{"formula": "CaCuSn", "sg": "P4/nmm", "xc": "r2SCAN+D3(BJ)-ATM", "cell volume per atom [Å³/atom]": 22.8}
{"formula": "sodium scandium sulfide NaScS2", "sg": "R-3m", "xc": "PBEsol", "cell volume per atom [Å³/atom]": 19.6}
{"formula": "Ti8FeCoRh2", "sg": "I4/mmm", "xc": "SOGGA11", "cell volume per atom [Å³/atom]": 15.5}
{"formula": "potassium scandium sulfide KScS2", "sg": "R-3m", "xc": "PBEsol", "cell volume per atom [Å³/atom]": 22.3, "measured": "volume 22.76 Å³/atom (292 K, diffraction)"}
{"formula": "CsTaCl6", "sg": "C2/m", "xc": "vdW-DF-C09", "remark": "doubtful: it relaxed to a cell whose proportions differ from the given one's by over 8%", "cell volume per atom [Å³/atom]": 28.4}
{"formula": "Ca2Ag2Zn intermetallic", "sg": "C2/m", "xc": "HSE06", "cell volume per atom [Å³/atom]": 24.6}
{"formula": "KB2BiO6", "sg": "P-1", "xc": "PBEsol", "cell volume per atom [Å³/atom]": 13.5}
{"formula": "SrRuGe3", "sg": "P63/mmc", "xc": "PET-OMat-S (machine-learned potential)", "cell volume per atom [Å³/atom]": 19.9}
{"formula": "Rh4NiIn5 intermetallic", "sg": "P4/mmm", "xc": "MACE-MPA-0 (machine-learned potential)", "cell volume per atom [Å³/atom]": 16.7}
{"formula": "calcium arsenide CaAs2", "sg": "Pnma", "xc": "PBEsol", "cell volume per atom [Å³/atom]": 22.1}
{"formula": "rubidium lithium antimonide Rb2LiSb", "sg": "Cmcm", "xc": "PBEsol", "cell volume per atom [Å³/atom]": 38.2}
{"formula": "Ba3SrRh4Co4Sn8", "sg": "I4mm", "xc": "r2SCAN+rVV10", "cell volume per atom [Å³/atom]": 21.7}
{"formula": "Ca4Tl4S4BrCl3", "sg": "R3m", "xc": "rev-vdW-DF2", "cell volume per atom [Å³/atom]": 28.1}
{"formula": "Ca2Ta2Ni11Pd", "sg": "I4/mmm", "xc": "PBEsol", "cell volume per atom [Å³/atom]": 12.9}
{"formula": "ZrTaC2", "sg": "C2/m", "xc": "PBEsol", "cell volume per atom [Å³/atom]": 11.7}
{"formula": "rubidium (Rb)", "sg": "I4/mmm", "xc": "WC", "remark": "doubtful: it relaxed to a cell whose proportions differ from the given one's by over 8%", "cell volume per atom [Å³/atom]": 72.3, "measured": "Rb (Im-3m): volume 88.70 Å³/atom (90 K, diffraction)"}
{"formula": "barium antimonate (BaSb2O6)", "sg": "P-31m", "xc": "LDA", "cell volume per atom [Å³/atom]": 15.2, "measured": "volume 15.59 Å³/atom (294 K, diffraction)"}
{"formula": "magnesium nickel indium germanide Mg3NiIn3Ge2", "sg": "P-62m", "xc": "MACE-MPA-0 (machine-learned potential)", "cell volume per atom [Å³/atom]": 20.3}
{"formula": "TaIrCu4 intermetallic", "sg": "F-43m", "xc": "HSE06", "cell volume per atom [Å³/atom]": 12.7}
{"formula": "Mg2Zn2CdO5", "sg": "Imm2", "xc": "PBEsol", "cell volume per atom [Å³/atom]": 12.6}
{"formula": "BaZnO2", "sg": "Cmcm", "xc": "MS1", "cell volume per atom [Å³/atom]": 15.7, "measured": "BaZnO2 (P3121): volume 17.00 Å³/atom (diffraction)"}
{"formula": "rubidium lithium cadmium telluride RbLiCdTe2", "sg": "I-4m2", "xc": "r2SCAN", "cell volume per atom [Å³/atom]": 32.7}
{"formula": "potassium palladium cadmium chloride K2PdCd2Cl8", "sg": "C2/m", "xc": "MACE-MPA-0 (machine-learned potential)", "cell volume per atom [Å³/atom]": 28.5}
{"formula": "Mg8NiPd5Cu2 intermetallic", "sg": "P2/m", "xc": "MACE-MPA-0 (machine-learned potential)", "cell volume per atom [Å³/atom]": 15.8}
{"formula": "LaGa2Al4", "sg": "Cmmm", "xc": "r2SCAN+SOC", "cell volume per atom [Å³/atom]": 19.2}
{"formula": "Ti2MoAl intermetallic", "sg": "P4/mmm", "xc": "r2SCAN", "cell volume per atom [Å³/atom]": 16.0}
{"formula": "scandium silver telluride ScAgTe2", "sg": "P2/m", "xc": "PBEsol", "cell volume per atom [Å³/atom]": 27.7}
{"formula": "Mg4Te3Se", "sg": "Pm-3m", "xc": "PBEsol", "cell volume per atom [Å³/atom]": 24.5}
{"formula": "Sc6Co3As2P", "sg": "C2", "xc": "PBEsol", "cell volume per atom [Å³/atom]": 16.6}
{"formula": "V12IrRh3 intermetallic", "sg": "Fm-3", "xc": "r2SCAN", "cell volume per atom [Å³/atom]": 13.4}
{"formula": "U2SbN2", "sg": "I4/mmm", "xc": "PET-OMat-S (machine-learned potential)", "cell volume per atom [Å³/atom]": 18.5, "measured": "volume 18.67 Å³/atom (diffraction)"}
{"formula": "alpha-quartz germanium dioxide", "xc": "SevenNet-0 (machine-learned potential)", "cell volume per atom [Å³/atom]": 14.3, "measured": "volume 13.53 Å³/atom (diffraction)"}